At the r2SCAN+U level, triclinic Mo3Ni2K8O16 in P-1 shows a volume of 17.8 Å³/atom.
According to r2SCAN+rVV10, CuFeSe2 in P-42m has a volume of 20.8 Å³/atom. When CuFeSe2 (P-42c) is measured, the volume is 21.12 Å³/atom (diffraction).
At the r2SCAN meta-GGA level, NiSiN2 in I212121 shows a volume of 9.9 Å³/atom.
At the r2SCAN+rVV10 level, trigonal Mg7Fe4O18H10 in P3m1 shows a volume of 8.8 Å³/atom.
According to r2SCAN+U, tetragonal Co2Cs5F12 in P4/m has a volume of 20.0 Å³/atom.
At the r2SCAN meta-GGA level, hexagonal InZnCa in P63/mmc shows a volume of 23.7 Å³/atom.
According to r2SCAN+rVV10, hexagonal CrAt3 in P63/mcm has a volume of 38.0 Å³/atom.
According to DFT (PBE), Ti2B2C in P63/mmc has a volume of 9.2 Å³/atom.
According to r2SCAN meta-GGA, Mn11Fe2Al2Si3 in I-4m2 has a volume of 12.3 Å³/atom.
According to r2SCAN+U, orthorhombic Fe3Cs4F10 in Cmce has a volume of 18.9 Å³/atom. Measurements on it find a volume of 19.10 Å³/atom (diffraction).
At the r2SCAN+rVV10 level, trigonal CeRb2Cl6 in P-3m1 shows a volume of 29.7 Å³/atom.
At the r2SCAN meta-GGA level, SrP2O6 in C2 shows a volume of 14.2 Å³/atom. When SrP2O6 (P21/c) is measured, the volume is 13.76 Å³/atom (diffraction).
According to r2SCAN+rVV10, α-chromium oxyhydroxide in R-3m has a volume of 8.4 Å³/atom. Experimentally, CrO2H (Pmn21) has a volume of 7.82 Å³/atom (diffraction).
According to r2SCAN meta-GGA, tetragonal B2AsP in I-42d has a volume of 12.6 Å³/atom.
According to r2SCAN meta-GGA, rhombohedral PbLi4S3 in R-3m has a volume of 18.4 Å³/atom.
At the r2SCAN+U+rVV10 level, triclinic Ti6Cd13LiCl38 in P1 shows a volume of 24.2 Å³/atom.
According to r2SCAN+U, monoclinic Al2VO8P in C2 has a volume of 16.2 Å³/atom.
According to HSE06 hybrid DFT, cubic zinc sulfate (ZnSO4) in F-43m has a volume of 19.8 Å³/atom. Experimentally, ZnSO4 (Pnma) has a volume of 11.55 Å³/atom (diffraction).
At the DFT (PBE) level, HoOs2Si2 in I4/mmm shows a volume of 16.8 Å³/atom. Measurements on it find a volume of 16.45 Å³/atom (diffraction).
According to DFT (PBE), orthorhombic GdSI in Pmmn has a volume of 39.9 Å³/atom.
At the r2SCAN meta-GGA level, rhombohedral Zn3Cs2N2S in R-3m shows a volume of 23.2 Å³/atom.
According to r2SCAN meta-GGA, rhombohedral RuMgLaBaO6 in R3 has a volume of 12.7 Å³/atom.
According to DFT (PBE), orthorhombic Cs4Cl5 in Cmmm has a volume of 48.8 Å³/atom.
According to r2SCAN+rVV10, PdGa2Br8 in C2/m has a volume of 31.0 Å³/atom. Experimentally, PdGa2Br8 (C2/m) has a volume of 33.46 Å³/atom (diffraction).
At the r2SCAN+rVV10 level, monoclinic MgTlPS4 in C2/m shows a volume of 23.4 Å³/atom.
At the r2SCAN+U level, monoclinic WMnMg2O6 in Pc shows a volume of 10.5 Å³/atom.
According to r2SCAN+rVV10, VW2S4Cl2 in P-3m1 has a volume of 18.7 Å³/atom.
At the DFT (PBE) level, trigonal Cd2SrP2 in P-3m1 shows a volume of 24.3 Å³/atom.
At the r2SCAN meta-GGA level, Ca3P3N7 in C2221 shows a volume of 12.5 Å³/atom.
At the DFT (PBE) level, hexagonal mercury sulfide (HgS) in P63/mmc shows a volume of 21.9 Å³/atom. When HgS (F-43m) is measured, the volume is 25.05 Å³/atom (diffraction).
According to r2SCAN meta-GGA, triclinic Fe2Mn2Bi4O11 in P1 has a volume of 13.6 Å³/atom.
At the HSE06 hybrid DFT level, orthorhombic manganese ferrite (MnFe2O4) in Imma shows a volume of 10.9 Å³/atom. In experiments on MnFe2O4 (Fd-3m), the volume is 10.96 Å³/atom (diffraction).